Calculations on zirconium tungsten silicide (ZrWSi) in Ima2 with RPBE yield a formation energy of -0.40 eV/atom. Calculations on the Fe-Rh-Ni compound Fe7Rh4Ni3 in Pm with RPBE yield a net magnetic moment of 1.51 μB/atom. Calculations on Hf2TiNb2N5 in Immm (+2.25% biaxial strain in the (010) plane) with PBEsol yield a calculated band gap of 0.00 eV. Calculations on the Ti-Ta-W-Al compound Ti2TaW3Al10 in P4mm with LDA yield a formation energy of -0.21 eV/atom. With rev-vdW-DF2, we obtain for a 2D slab of palladium niobium telluride (PdNb2Te6) (+0.75% biaxial strain in its plane) a density of states within about 0.2 eV of the Fermi level of 0.295 states/eV per atom, an energy relative to the unstrained cell of 0.866 meV/atom and a mean in-plane stress, positive in tension of 0.467 N/m. With PBE+U, we obtain for Rb3CrGe2O7 in P63/mmc a lattice constant a of 5.817 Å and a lattice constant c of 14.20 Å. Calculations on Li4SrSe2Br2 in P4/mmm with r2SCAN yield a formation energy of -1.69 eV/atom. Calculations on AlB4N3As2 in Cm with r2SCAN+rVV10 yield a mean electron effective mass of 0.54 m_e. With optB86b-vdW, we obtain for the Ni-Cu-Al compound NiCu2Al in P2/m (+0.5% biaxial strain in the (001) plane) a density of states within about 0.2 eV of the Fermi level of 0.445 states/eV per atom and a mean Fermi velocity of 5.384 10⁵ m/s. Calculations on SnTiReTe6 in Cm with PBE yield a formation energy of -0.23 eV/atom. With MACE-MPA-0 (machine-learned potential), we obtain for lithium tantalum osmium oxide (Li2TaOsO6) in R3 an elastic constant C44 of 89.55 GPa. With SevenNet-l3i5 (machine-learned potential), we obtain for the Sc-V-Ni compound ScVNi2 in P4/mmm a bulk modulus of 162 GPa. Calculations on SnHfO2S in P4/mmm with r2SCAN yield a hole mass (harmonic mean over directions) of 0.132 m_e. Calculations on gallium aluminum nitride (GaAlN2) in P3m1 (-1.5% uniaxial strain along [1-100], other dimensions held) with MACE-MPA-0 (machine-learned potential) yield an energy relative to the unstrained cell of 2.574 meV/atom and a uniaxial stress, positive in tension of -4.968 GPa. With mBJ, we obtain for thortveitite-type In2Si2O7 (+1% biaxial strain in the (001) plane) a calculated smallest direct gap of 4.989 eV. With PBEsol, we obtain for orthorhombic PtSi (remark: doubtful: it includes the strain energy of another functional's geometry) a formation energy of -0.71 eV/atom. In the lab, PtSi (Pnma) shows a formation enthalpy of -120 kJ/mol (298.15 K).